* spinel-type potassium zinc cyanide: vdW-DF-cx calculated direct band gap 6.13 eV
* β-germanium(IV) nitride: r²SCAN0 calculated direct band gap 4.99 eV
* Li₂Mo₂O₅(SeO₃)₂ [Pmn2₁, No. 31], based on the r2SCAN crystal structure: HSE06 with spin-orbit coupling calculated direct band gap 3.74 eV
* forsterite (Mg2SiO4) [Pnma], on the r2SCAN structure: B3LYP calculated direct band gap 7.13 eV [lab value: band gap = 8.8 eV (forsterite, 298 K, approximate value)]
* La₃CuGeSe₇ [P6₃, No. 173], cell and ions relaxed in r2SCAN+rVV10: r²SCANh calculated direct band gap 2.18 eV [lab value: band gap = 2.0 eV (hexagonal, approximate value)]
* phenakite-type lithium tetrafluoroberyllate: AM05 calculated direct band gap 7.85 eV
* Pb₃(B₃O₇)(NO₃) [Pnma, No. 62], based on the r2SCAN crystal structure: DD-r²SCANH with spin-orbit coupling calculated direct band gap 5.56 eV
* rock-salt BaO [Fm-3m]: DFT-HSE06 calculated direct band gap 3.30 eV [lab value: smallest direct gap = 3.98 eV (NaCl type, single crystal, 2 K, direct gap at X point)]
* RbPb2Br5 [I4/mcm], on the r2SCAN+rVV10 structure: LC-ωPBE calculated direct band gap 8.59 eV [lab value: optical gap = 3.51 eV (tetragonal layered, powder, optical absorption spectroscopy)]
* ferrous oxide [Fm3̄m, No. 225], geometry optimized at the r²SCAN+U level: mBJ calculated direct band gap 2.41 eV
* MnPSe3 [R-3]: HSEsol calculated direct band gap 2.45 eV [lab value: band gap = 2.5 eV]
* Bi₁₂TiO₂₀ [I23, No. 197], based on the r2SCAN crystal structure: QSGW calculated direct band gap 5.06 eV